PBE predicts that BaAu2SnS4 [C2221] has a cell volume per atom of 26.9 A^3/atom.
HSEsol predicts that tetragonal FLiBe (Li2BeF4) [I-42m, #121] has a magnetic moment per atom of 0.00 Bohr magnetons per atom.
HSE06 gives monoclinic Al3PS3 [Cc, #9] a computed VBM–CBM gap of 3.01 eV.
r2SCAN+U predicts that tetragonal V2ZnO4 [I4_1/a, #88] has a current spin polarization P (maximized over direction) of 0.0 %, a largest altermagnetic band splitting of 0.00 eV, an average altermagnetic (AM) splitting of opposite-spin bands of 0.000 eV and an energy of the lowest non-altermagnetic order relative to the lowest altermagnetic order of -2.7 meV per magnetic atom.
r2SCAN+rVV10 predicts that trigonal LaH2I [P-3m1, #164] has a computed VBM–CBM gap of 2.47 eV.
r2SCANh gives tetragonal AgLi5O4 [I-4, #82] a computed smallest direct gap of 3.02 eV and a ρ_calc of 3.61 g cm⁻³.
HSE06 gives hexagonal lithium selenide (Li2Se) [P6_3/mmc, #194] a computed smallest direct gap of 3.80 eV.
r²SCAN predicts that orthorhombic Y2B3C2 [Cmmm, #65] has a magnetic moment per atom of 0.00 Bohr magnetons per atom.
r²SCAN gives monoclinic AgAsO3 [C2/m, #12] a cell volume per atom of 12.2 A^3/atom. In experiments on AgAsO3 (Pca21), the volume is 13.57 Å³/atom (diffraction).
r2SCAN0 predicts that orthorhombic silica (SiO2) [Ama2, #40] has a cell volume per atom of 15.1 A^3/atom. As measured, SiO2 (P3221) has a volume of 12.55 Å³/atom (diffraction).
r2SCAN+rVV10 gives PbGePo2 [R3m] a computed VBM–CBM gap of 0.44 eV.
r2SCAN+rVV10 predicts that monoclinic Sn2BF6Cl [C2/m, #12] has a magnetic moment per atom of 0.00 Bohr magnetons per atom.
r²SCAN predicts that hexagonal BeNaAs [P6_3/mmc, #194] has a ρ_calc of 3.17 g cm⁻³, a formation energy ΔEcp relative to the most competing phases of -112 meV/atom and an atomization energy per atom of 3.12 eV per atom. In the lab, it shows a density of 3.16 g/cm³ (Ni2In type, directly measured density).
r²SCAN predicts that TlV4O10 [C2/m] has a formation energy per atom of -2.40 eV per atom.
r²SCAN gives hexagonal Tc3Li4NaO13 [P6_3, #173] (spin-paired calculation) a cell volume per atom of 14.8 A^3/atom.
r2SCAN+U predicts that monoclinic CrMg3NaO5 [C2/m, #12] has a ρ_calc of 3.95 g cm⁻³ and a formation energy ΔEcp relative to the most competing phases of 35 meV/atom.